A two-dimensional structure of As2SSe2 (Cm, no. 8) (1L) was studied in PBE+D3(BJ), where its formation energy per atom equals -0.05 eV/atom.

strontium boride (110) (Pm-3m, no. 221) (film 8.9 angstroms in thickness) was studied in HSE, where its calculated energy band gap equals 0.00 eV. Measurements on bulk SrB6 (cubic hexaboride, Pm-3m) find a band gap of 1.15 eV (single crystal, ARPES).

Within GGA-PBEsol, Co substituting for Ir in LiIr (P-6m2) (1 in 18) is found to have an electronic density of states near the Fermi level (within about 0.4 eV) of 0.621 states/eV per atom, a degree of spin polarisation around EF of -5.67 %, a net spin magnetization integrated over the cell of 1.531 μB and a highest spin moment of any atom of 1.253 μB.

In3NPAs (P3m1, no. 156) was studied in PET-MAD-S 1.6 (machine-learned potential), where its elastic stiffness coefficient c44 equals 26.62 GPa, its Poisson's ratio (Voigt–Reuss–Hill average) equals 0.319, its Vickers hardness HV from an empirical formula equals 4.619 GPa, its longitudinal sound velocity vl (polycrystalline) equals 4.527 km s⁻¹, its vt (polycrystal) equals 2.333 km s⁻¹ and its Debye temperature derived from elastic moduli equals 274.0 K.

Within GGA-PBEsol, HfTiO4 (Pmc21) is found to have a mean atomic volume of 18.3 A^3/atom.

Within PBE+D3(BJ), monoclinic AlGaO3 (remark: doubtful: it includes the strain energy of another functional's geometry) is found to have an energy of mixing ΔE_mix (reference states: Ga2O3 and Al2O3, both in space group C2/m) of 4.616 meV atom⁻¹.

TaAl (10-10) (R-3m, no. 166) (film 5.9 angstroms in thickness) was studied in GGA-PBE, where its electronic density of states near the Fermi level (within about 0.2 eV) equals 0.877 states/eV per atom.

A neutral vacant copper site (Va_Cu) in Pt2CuAl6 (P-3m1, no. 164) (36-site supercell) was studied in r²SCAN, where its average outward relaxation of the first-neighbor shell around the defect equals -0.007 angstrom and its largest atomic shift in the host crystal equals 0.032 angstrom.

indium monoantimonide-I (110) (film 9.1 angstroms in thickness) was studied in MACE-MPA-0+D3(BJ) (machine-learned potential), where its surface energy equals 0.57 J/m^2.

Within PET-OMat-S (machine-learned potential), TiTaSiGe (Pmmn, no. 59) is found to have a formation energy per atom of -0.34 eV/atom.

Within GGA-PBE, the (100) surface of Cu3Al (Pmmn) (6.4 Å film) is found to have a ⟨dNN⟩ of 2.597 angstrom, a film thickness measured between the outermost atomic centers of 4.363 angstrom and a min. internuclear distance of 2.579 angstrom.

Within LDA, Zn2SnSiO6 (R3, no. 146) is found to have a direction-averaged hole mass mh (harmonic mean) of 2.240 m_0.

Within GLLB-SC, a sheet of Ge2TeSe (Pmc21) (2 layers) (remark: doubtful: the cells may differ in a second way, such as a distortion that only some of them made, so their differences needn't come from the stated change) is found to have a calculated direct gap Eg,dir of 0.945 eV.

tetragonal ferrous telluride was studied in LDA, where its magnetic moment equals 0.97 Bohr magnetons per atom.

2H-aluminum monophosphide (11-20) (film 9.6 angstroms in thickness) was studied in HSE06@PBE, where its ionization potential (IP) equals 6.27 eV.

BaAl4 (100) (I4/mmm, no. 139) (film 6.9 angstroms in thickness) was studied in GGA-PBE, where its work function equals 3.63 eV.